r²SCAN+rVV10, at 300 K with vibrations predicts that shandite-type Tl₂Rh₃S₂ has a phonon-corrected volume V at room temperature from the r2SCAN meta-GGA of 18.71 A^3/atom. r2SCAN meta-GGA predicts that YMoO₃ (yttrium molybdenum oxide) [Pnma] (remark: without LO-TO splitting) has a highest-frequency Γ mode without LO–TO splitting of 644 cm-1. r2SCAN meta-GGA predicts that the (31-1) surface of YZr3N4 [C2/m] has a work function φ of 1.86 eV. learned potential, on a structure that it relaxed and DFT didn't predicts that the (210) face of MnNiSi (manganese nickel silicide) [Pnma] (slab: large) has a ΔE_H* (MLFF energy and relaxation, not DFT-relaxed) of -0.65 eV, an E_ads of CH₃ (MLIP energy and geometry, no DFT relaxation) of 0.31 eV and a MLIP-predicted ΔE_H* − ΔE_CH₃* on a structure relaxed with the MLIP only of -0.96 eV. the study of doping limits (r²SCAN+rVV10, against HSE06's band edges) predicts that BiSbTe₃ [R3m] has an n-type Fermi-level pinning position below the conduction band edge of 0.17 eV and a p-type doping limit above the VBM of -0.22 eV. r²SCAN, for its lowest face gives LaNi₂PtB (lanthanum nickel platinum boride) [Imma] a specific surface energy of 1.39 J/m2 and an electron work function of 3.29 eV. r2SCAN meta-GGA predicts that Ba₃Ti₂O₇ (barium titanium oxide) [Fmm2] has a density of 5.96 g/cm^3, a formation energy ΔEcp relative to the most competing phases of 5 meV per atom and a cohesive energy of the solid of 6.28 eV/atom. r²SCAN+rVV10 gives SnSeS₂ [P2₁/m] a density of 4.16 g/cm^3 and a cohesive energy of the solid of 3.25 eV/atom. the study of adsorption in HSE06 (starting from r²SCAN's structures) predicts that the (111) face of thorium [Fm-3m] has a H adsorption energy (HSE06) of -0.84 eV, a S adsorption energy (HSE06) of -2.95 eV and a HSE06 adsorption energy difference ΔE_H* − ΔE_S* of 2.11 eV. G₀W₀@r²SCAN gives monoclinic indium orthotantalate a calculated electronic energy gap Eg in the G0W0 approximation of 5.74 eV. r2SCAN meta-GGA predicts that Ca₃GeSi₂O₉ [C2/c] has a mean atomic volume of 13.5 A^3/atom. HSE06 hybrid DFT predicts that Ga2AlAsTe3 [Cm] has a magnetic moment per atom of 0.00 μB/atom. r2SCAN meta-GGA predicts that MoAl₁₁Sr₈O₂₄Se₂ [P1] has a K0 of 76 GPa. r2SCAN meta-GGA gives Na₂Cu₂ThTe₄ (sodium copper thorium telluride) [C2/m] a magnetic moment per atom of 0.00 μB/atom. r2SCAN meta-GGA gives the (11-1) face of SiCCl₃F₃ [C2/m] a VBM depth below vacuum of 8.39 eV. r²SCAN+rVV10 gives TlCl3 [C2/m] (no spin) a mean atomic volume of 27.7 A^3/atom. r2SCAN meta-GGA gives LiCd₂InSe₄ (lithium cadmium indium selenide) [Pmn2₁] a mean atomic volume of 27.6 A^3/atom. RPBE gives YPd8Au2 [C2/m] an adsorption energy of atomic hydrogen at the GGA-RPBE level of -0.55 eV, an adsorption energy of atomic sulfur at the GGA-RPBE level of -1.393 eV and a ΔE_H* − ΔE_S* (RPBE) of 0.85 eV. r²SCAN+rVV10 gives ScGeSe₃ [R-3] a calculated smallest valence-to-conduction band separation at the same k-point of 1.48 eV. HSE06 hybrid DFT predicts that fergusonite YNbO4 [C2/c] has a calculated bandgap of 5.23 eV. In the lab, it shows an optical gap of 4.4 eV (luminescence excitation spectrum). r2SCAN meta-GGA gives a neutral vacant N site in NbMoN₂ (niobium molybdenum nitride) [Pmmn] a change in total supercell magnetisation on introducing a vacancy of 0.00 Bohr magnetons. HSE06 hybrid DFT predicts that Bi₂Zr₄O₁₁ (bismuth zirconium oxide) [C2/c] has a minimum vertical separation between the two lowest conduction bands near the CBM (HSE06, up to 5 eV) of 0.06 eV. r2SCAN meta-GGA gives intermetallic MnZn₈ [I4/mmm] a highest magnetic moment on any atom of 3.69 Bohr magnetons, a saturation magnetic polarisation Js of 0.00 T, a modulus of the electron spin polarization P(EF) of 0.00 % and an energy change from FM to the most stable non-FM ordering of -11 meV per magnetic atom. r²SCAN+rVV10 gives the (010) face of Mg₃TeSe₂ [Cc] a surface energy γ of 0.54 J/m2. r²SCAN+rVV10 gives In₁₆Nb₁₅WO₄₈ (indium niobium tungsten oxide) [P1] (remark: the magnetic order is undecided) a magnetic moment per atom of 0.01 μB/atom. an estimate of Ce³⁺'s light (r²SCAN+U ΔSCF and a learned potential's force constants) gives orthorhombic lanthanum yttriate an estimated Stokes shift for trivalent cerium of 0.34 eV and an estimated PL linewidth of each Ce(III) doublet component at room temperature of 230 meV. r2SCAN meta-GGA predicts that Zr16Mo4C19O [R3m] (no spin) has a mean atomic volume of 12.5 A^3/atom. r2SCAN meta-GGA predicts that the (011) face of HfTa₂C₂ (hafnium tantalum carbide) [Immm] has a work function φ of 3.91 eV. GGA-PBEsol predicts that the (331) face of Zr₅N₂ (zirconium nitride) [C2/c] has a surface energy γ of 2.18 J/m2. r2SCAN meta-GGA gives PbOs₂O₆ (lead osmium oxide) [P-31m] an E_f of -1.16 eV/atom. r2SCAN meta-GGA predicts that intermetallic Hf₂V₃Co [P6₃/mmc] has a magnetic moment per atom of 0.04 μB/atom. r2SCAN meta-GGA predicts that Cu₆₃Sb (copper antimonide) [Fm-3m] has a magnetic moment per atom of 0.00 μB/atom.